First-principles data

Calculations on HfZrTi2Pd4Cu4In4 in I-42m with r2SCAN yield a heat of formation of -0.46 eV per atom.
Calculations on Ga4Al3P3As4 in Imm2 with TM (remark: doubtful: it includes the strain energy of another functional's geometry) yield a heat of formation of -0.37 eV per atom.
Calculations on As₂BGa₂N in P3m1 with vdW-DF2 yield a heat of formation of 0.06 eV per atom.
With HSE06+D3(BJ), we obtain for C₁₈H₁₀F₂N₂Se₄ in P-1 (remark: doubtful: it includes the strain energy of another functional's geometry) a heat of formation of -0.03 eV per atom.
Calculations on Al₅HfNi₂ in I4/mmm with BLYP yield a heat of formation of -0.55 eV per atom.
With PBEsol, we obtain for HfMn₂Ru₂Ti₂Zr in P-4m2 a heat of formation of -0.42 eV per atom.
Calculations on PbZrS3 in Pm-3m with LDA yield a heat of formation of -1.01 eV per atom.
Calculations on Ni₂PdSi₆ in I4/mmm with PBEsol yield a heat of formation of -0.39 eV per atom.
Calculations on GaYZn in P6₃/mmc with RPA@r2SCAN (remark: doubtful: it includes the strain energy of another functional's geometry) yield a heat of formation of -0.63 eV per atom.
Calculations on Cl₄FNa₂Ti in P4/mmm with SevenNet-l3i5 (machine-learned potential) yield a heat of formation of -1.99 eV per atom.
Calculations on ILi₄N in P4/nmm with r2SCAN+D3(BJ) yield a heat of formation of -0.58 eV per atom.
With r2SCAN, we obtain for Co₄Nb₂Si₃ in P-3m1 (remark: doubtful: a missing or small moment may come from starting with too little spin, or none) a heat of formation of -0.14 eV per atom.
With optB88-vdW, we obtain for C10H8N2O2Se in P-1 (remark: doubtful: it includes the strain energy of another functional's geometry) a heat of formation of -0.07 eV per atom.
Calculations on AsC₂InV₄ in P-6m2 with r2SCAN+rVV10 (remark: doubtful: it includes the strain energy of another functional's geometry) yield a heat of formation of -0.56 eV per atom.
Calculations on HfO₅SeZr in Pm with optPBE-vdW yield a heat of formation of -2.53 eV per atom.
Calculations on Co₄MoTi₅ in P4/mmm with SOGGA yield a heat of formation of -0.34 eV per atom.
With SCAN, we obtain for Ge₂STe₃Zn₂ in P4/mmm (remark: doubtful: it includes the strain energy of another functional's geometry) a heat of formation of -0.14 eV per atom.
With SCAN+rVV10, we obtain for CoNbRh₂ in P4/mmm a heat of formation of -0.41 eV per atom.
With r2SCAN, we obtain for Bi₂FeIrO₈ in Cmmm a heat of formation of -1.06 eV per atom.
With PBEsol, we obtain for InO₄Ru in P2₁/c (remark: doubtful) a heat of formation of -1.19 eV per atom.
With rVV10, we obtain for AlInS₂Te in Cm a heat of formation of -0.69 eV per atom.
With r2SCAN-L, we obtain for Ag₃In₂ in P-3m1 (remark: doubtful: it includes the strain energy of another functional's geometry) a heat of formation of 0.00 eV per atom.
Calculations on Y4AgAuZn2 in Pmm2 with PBEsol yield a heat of formation of -0.49 eV per atom.
With r2SCAN, we obtain for Au₄Br₈CdHg in Amm2 a heat of formation of -0.43 eV per atom.
With OFR2, we obtain for MoS₈V₂W in Imm2 (remark: doubtful: it includes the strain energy of another functional's geometry) a heat of formation of -1.01 eV per atom.
With r2SCAN, we obtain for Ir₆MoTi₈W in I4/mmm a heat of formation of -0.76 eV per atom.
Calculations on C₂Fe₂Pr in I4/mmm with PET-OMat-S (machine-learned potential) yield a heat of formation of -0.24 eV per atom.
Calculations on LaBi2 in Cmcm with SG4 (remark: doubtful: it includes the strain energy of another functional's geometry) yield a heat of formation of -0.81 eV per atom.
With SOGGA, we obtain for Co₂Fe₂Pd₃ in R3m (remark: doubtful: it includes the strain energy of another functional's geometry) a heat of formation of 0.08 eV per atom.
With PET-OMat-S (machine-learned potential), we obtain for Nb6NiPt in Pm-3 a heat of formation of -0.25 eV per atom.
With LAK, we obtain for Ag3AsSe3 in R3c (remark: doubtful: it includes the strain energy of another functional's geometry) a heat of formation of -0.17 eV per atom. Experiment gives Ag3AsSe3 (R3c) a formation enthalpy of -102 kJ/mol (at 298 K, by electromotive force measurements).
Calculations on Ca₂Fe₂N₃Na in Cc with r2SCAN (remark: doubtful) yield a heat of formation of -0.63 eV per atom.